Simulation summary

SevenNet-0 (machine-learned potential) run on PtNiSi₂ (Pmc2₁) finished: volume = 13.7 Å^3/atom
DFT (r2SCAN) run on Al finished: volume = 15.9 Å^3/atom [experiment: volume 16.41 Å³/atom (diffraction)]
DFT-PBE run on Li3Ag (Fm-3m) finished: volume = 16.3 Å^3/atom
DFT (LDA) run on Si₂GeC (P4̄m2) finished: volume = 14.7 Å^3/atom
PET-OMAD-S (machine-learned potential) run on TaInSe₂ (P6̄m2) finished: volume = 22.9 Å^3/atom
SevenNet-l3i5 (machine-learned potential) run on GaAlP₂ (P4̄m2) finished: volume = 20.8 Å^3/atom
DFT (r2SCAN) run on SrSnP (P4/nmm) finished: volume = 28.7 Å^3/atom
PET-OMat-S (machine-learned potential) run on hR3-CaSi₂ finished: volume = 22.6 Å^3/atom [experiment: CaSi2 (P-3m1): volume 22.25 Å³/atom (diffraction)]
PBE+D3(BJ) run on BiSbSTe2 (R3m) finished: volume = 29.3 Å^3/atom
rev-vdW-DF2 run on Bi₂Sb₂SeTe₅ (Pm) finished: volume = 32.9 Å^3/atom
PET-OMat-S (machine-learned potential) run on BaSrCl₄ (P4/mmm) finished: volume = 31.5 Å^3/atom
DFT-PBEsol run on Zr₆C₅N (P3̄1m) finished: volume = 12.6 Å^3/atom